DFT results

Calculations on a Pb-on-Ga substitution in rhombohedral Al5GaN6 (No. 146) (1 in 4) with DFT (r2SCAN) yield a calculated maximum bandgap in the neighbourhood of the Fermi energy of 2.106 eV and a calculated E_LUMO − E_HOMO of 0.416 eV.

With rVV10, we obtain for a Br-on-I substitution in yellow thallium(I) iodide (1 in 12) a calculated maximum bandgap in the neighbourhood of the Fermi energy of 1.902 eV and a calculated E_LUMO − E_HOMO of 1.902 eV. In experiments on undoped TlI (Cmcm), the band gap is 2.8 eV.

With DFT (PBEsol), we obtain for a neutral C vacancy (next to 1 Si) in ZrSiC2 (R3m) (under +3.6% of biaxial strain in the (0001) plane (on the ordered crystal's own axes), 28-atom cell) a calculated maximum bandgap in the neighbourhood of the Fermi energy of 0.458 eV and a calculated E_LUMO − E_HOMO of 0.458 eV.

Calculations on a neutral Zr-site vacancy in tetragonal SnZrBa2O6 (No. 123) (40-atom cell) with WC yield a calculated maximum bandgap in the neighbourhood of the Fermi energy of 3.056 eV and a calculated E_LUMO − E_HOMO of 0.000 eV. Experimentally, undoped BaZr0.5Sn0.5O3 (alloy, Pm-3m) has a band gap of 4.2 eV (UV-vis diffuse reflectance at room temperature).

With DFT (LDA), we obtain for the neutral N self-interstitial in monoclinic InScN2 (No. 6) (24-atom cell) a calculated maximum bandgap in the neighbourhood of the Fermi energy of 0.360 eV and a calculated E_LUMO − E_HOMO of 0.000 eV.

With DFT (PBE), we obtain for a C-on-N substitution (next to 1 B) in trigonal AlGaB2N4 (No. 156) (1 in 16) a calculated maximum bandgap in the neighbourhood of the Fermi energy of 2.695 eV and a calculated E_LUMO − E_HOMO of 0.000 eV.

With hybrid DFT (HSE06), we obtain for an As-on-Te substitution (next to 4 Cd) in trigonal Cd2MgTe3 (No. 156) (1 in 12) (remark: doubtful) a calculated maximum bandgap in the neighbourhood of the Fermi energy of 1.579 eV.

Calculations on the neutral H interstitial in trigonal Zn5MgSe3Te3 (No. 156) (36-atom cell) with DFT (PBE) yield a calculated maximum bandgap in the neighbourhood of the Fermi energy of 0.541 eV and a calculated E_LUMO − E_HOMO of 0.000 eV.

With HSEsol, we obtain for a Bi-on-Te substitution (next to 3 Cd and 1 Mg) in trigonal CdMgTe2 (No. 156) (1 in 18) a calculated maximum bandgap in the neighbourhood of the Fermi energy of 1.072 eV, a total spin magnetic moment of the cell of 1 μB and a max. atomic spin moment ms of 0.362 μB.

Calculations on a neutral Mg-site vacancy in orthorhombic ZnMg2O3 (No. 71) (30-atom cell) with DFT (PBE) (remark: doubtful: the moment doesn't fit the electron count, so bands are partly filled on this k-mesh) yield a calculated maximum bandgap in the neighbourhood of the Fermi energy of 2.837 eV and a calculated E_LUMO − E_HOMO of 0.000 eV.

With DFT (r2SCAN), we obtain for rhombohedral AlGa2InO6 (No. 146) a calculated maximum bandgap in the neighbourhood of the Fermi energy of 3.382 eV and a calculated E_LUMO − E_HOMO of 3.382 eV.

With mBJ, we obtain for a neutral In-on-Al antisite (site 3 of 5) in InAl5PAs5 (Cm) (36-atom cell) a calculated maximum bandgap in the neighbourhood of the Fermi energy of 1.940 eV and a calculated E_LUMO − E_HOMO of 1.940 eV.

Calculations on trigonal ZnMgO2 (No. 156) with HSE06@PBE yield a calculated maximum bandgap in the neighbourhood of the Fermi energy of 3.588 eV and a calculated E_LUMO − E_HOMO of 3.588 eV. As measured, Mg0.5Zn0.5O (alloy) has a band gap of 4.5 eV (film, metastable solid solution).

Calculations on hexagonal MoWTe4 (No. 187) (under -1.6% of biaxial strain in the (0001) plane) with rev-vdW-DF2 yield a calculated maximum bandgap in the neighbourhood of the Fermi energy of 0.677 eV and a calculated E_LUMO − E_HOMO of 0.677 eV.

Calculations on a neutral O-site vacancy (next to 1 Si) in monoclinic TiMg2SiO6 (No. 8) (30-atom cell) with hybrid DFT (HSE06) (remark: doubtful) yield a calculated maximum bandgap in the neighbourhood of the Fermi energy of 1.923 eV.

Calculations on rhombohedral Cd5SeTe4 (No. 160) with PBE+D3(BJ) yield a calculated maximum bandgap in the neighbourhood of the Fermi energy of 0.432 eV and a calculated E_LUMO − E_HOMO of 0.432 eV. In experiments on Cd5SeTe4 (alloy, F-43m), the band gap is 1.43 eV (photoluminescence).

With DFT (PBE), we obtain for rutile germania (under -2% of biaxial strain in the (001) plane) a calculated maximum bandgap in the neighbourhood of the Fermi energy of 1.780 eV and a calculated E_LUMO − E_HOMO of 1.780 eV. In experiments on unstrained GeO2 (rutile, P42/mnm), the band gap is 4.68 eV.

Calculations on an In-on-Mn substitution in a sheet of NiMnCl4 (16.7% In) with hybrid DFT (HSE06) yield a calculated maximum bandgap in the neighbourhood of the Fermi energy of 3.049 eV, a calculated E_LUMO − E_HOMO of 0.068 eV, a total spin magnetic moment of the cell of 36 μB and a max. atomic spin moment ms of 4.551 μB.

Calculations on monoclinic Ge2Si5 (No. 12) with PBE0@PBE yield a calculated maximum bandgap in the neighbourhood of the Fermi energy of 1.737 eV and a calculated E_LUMO − E_HOMO of 1.737 eV.

Calculations on monoclinic BaSiN2 (No. 14) with HSE06@PBE yield a calculated maximum bandgap in the neighbourhood of the Fermi energy of 4.228 eV and a calculated E_LUMO − E_HOMO of 4.228 eV. Experimentally, BaSiN2 (Cmce) has a band gap of 4.1 eV (powder, diffuse reflectance).

Calculations on P substituting for S (site 1 of 2) in LiHS (Pmc21) (1 in 8) with HSE06@PBE yield a calculated maximum bandgap in the neighbourhood of the Fermi energy of 2.151 eV, a calculated E_LUMO − E_HOMO of 1.557 eV, a total spin magnetic moment of the cell of 1 μB and a max. atomic spin moment ms of 0.289 μB.

Calculations on an I-on-Se substitution in monoclinic PdSeS (No. 14) (1 in 8) with LAK yield a calculated maximum bandgap in the neighbourhood of the Fermi energy of 0.290 eV and a calculated E_LUMO − E_HOMO of 0.000 eV. In the lab, undoped PdSeS (alloy, Pbca) shows a band gap of 0.65 eV.

With DFT (PBE), we obtain for a F-on-O substitution in rhombohedral lanthanum gallate (16.7% F) a calculated maximum bandgap in the neighbourhood of the Fermi energy of 2.020 eV and a calculated E_LUMO − E_HOMO of 0.000 eV. Measurements on undoped LaGaO3 (Pnma) find a band gap of 4.4 eV.

With DFT (PBEsol), we obtain for tetragonal AlGa4As5 (No. 82) a calculated maximum bandgap in the neighbourhood of the Fermi energy of 0.694 eV and a calculated E_LUMO − E_HOMO of 0.694 eV. Experimentally, Al0.2Ga0.8As (alloy, F-43m) has a band gap of 1.7 eV (film, host layers of quantum well solar cell).

Calculations on a Ge-on-In substitution (site 2 of 2) in a sheet of Ga2InSe3 (25% Ge) with DFT (LDA) yield a calculated maximum bandgap in the neighbourhood of the Fermi energy of 1.306 eV and a calculated E_LUMO − E_HOMO of 0.000 eV.

With DFT (PBE), we obtain for cubic calcium sulfate (No. 216) a calculated maximum bandgap in the neighbourhood of the Fermi energy of 4.951 eV and a calculated E_LUMO − E_HOMO of 4.951 eV.

With hybrid DFT (HSE06), we obtain for a Hf-on-In substitution (site 2 of 2) in monoclinic Al2InP3 (No. 8) (1 in 6) a calculated maximum bandgap in the neighbourhood of the Fermi energy of 1.679 eV and a calculated E_LUMO − E_HOMO of 0.628 eV.

With B3LYP, we obtain for HfZrS4 (P-3m1) a calculated maximum bandgap in the neighbourhood of the Fermi energy of 2.028 eV and a calculated E_LUMO − E_HOMO of 2.028 eV.

Calculations on a N-on-O substitution (next to 2 Hf) in tetragonal HZO (No. 115) (under -1% of biaxial strain in the (001) plane, 6.25% N) with HSE06@PBE yield a calculated maximum bandgap in the neighbourhood of the Fermi energy of 3.720 eV, a calculated E_LUMO − E_HOMO of 1.444 eV, a total spin magnetic moment of the cell of 1 μB and a max. atomic spin moment ms of 0.217 μB.

With HSE06@PBE, we obtain for a Ga-on-In substitution in tetragonal In4CdZnO8 (No. 119) (1 in 8) a calculated maximum bandgap in the neighbourhood of the Fermi energy of 2.629 eV and a calculated E_LUMO − E_HOMO of 2.629 eV.

With DFT (PBEsol), we obtain for an I-on-Se substitution in wurtzite zinc selenide (No. 186) (1 in 18) a calculated maximum bandgap in the neighbourhood of the Fermi energy of 1.240 eV and a calculated E_LUMO − E_HOMO of 0.000 eV. As measured, undoped ZnSe (wurtzite, P63mc) has a band gap of 2.83 eV (300 K, direct).

With DFT (PBEsol), we obtain for a neutral Cr-on-Na antisite in monoclinic sodium chromite (No. 12) (32-atom cell) (remark: doubtful: the moment doesn't fit the electron count, so bands are partly filled on this k-mesh) a calculated maximum bandgap in the neighbourhood of the Fermi energy of 0.809 eV and a calculated E_LUMO − E_HOMO of 0.000 eV.